Simulation summary

rhombohedral MgPdF6 [R-3, no. 148] was studied in PBE, where its mass density equals 3.89 g/cm3, its E_hull (compound itself excluded from the hull) equals -63 meV atom⁻¹ and its cohesive energy per atom equals 3.64 eV/atom. Experimentally, it has a density of 4.21 g/cm³ (LiSbF6 type, X-ray).
Cs2AgIrCl6 [Fm-3m] was studied in PBE, where its computed minimum direct band gap equals 0.49 eV.
B2 LaMg [Pm-3m, no. 221] (no spin) was studied in r2SCAN, where its volume per atom equals 32 A^3/atom. Experiment gives LaMg (Pm-3m) a volume of 31.29 Å³/atom (diffraction).
Within an optimally tuned hybrid, chalcopyrite magnesium silicon diphosphide is found to have a computed bandgap of 2.2 eV. Experiment gives it a band gap of 2.2 eV.
Within PBEsol, TiCo [Pm-3m] is found to have a mass density of 6.98 g/cm3 and a Fermi-level density of states of 1.06 per eV per atom.
trigonal Bi2Th3O6Se3 [P-3m1, no. 164] was studied in r2SCAN, where its volume per atom equals 20 A^3/atom.
Within PBE+U, tetragonal chromic arsenate [I4_1md, no. 109] is found to have a magnetization M of 0.0 μB per atom.
orthorhombic UOsAl [Cmcm, no. 63] was studied in r2SCAN, where its ΔHf equals -0.4 eV/atom.
Within r2SCANh, tetragonal LiMgMn2Te4 [I-4, no. 82] is found to have a volume per atom of 32 A^3/atom.
NaCaMn2O5 [Pmc21] was studied in r2SCAN, where its highest magnetic moment on any atom equals 3.04 μB, its magnetic polarization J equals 0.12 T and its energy of the lowest non-ferromagnetic order relative to the ferromagnetic state equals -27.9 meV per magnetic atom.
Within r2SCAN, orthorhombic BiClF8 [Cmcm, no. 63] is found to have a mass density of 3.89 g/cm3, an E_hull (compound itself excluded from the hull) of 10 meV atom⁻¹ and a cohesive energy per atom of 2.51 eV/atom.
Within r2SCAN0, cubic CaGeF6 [Fm-3m, no. 225] is found to have a volume per atom of 16 A^3/atom.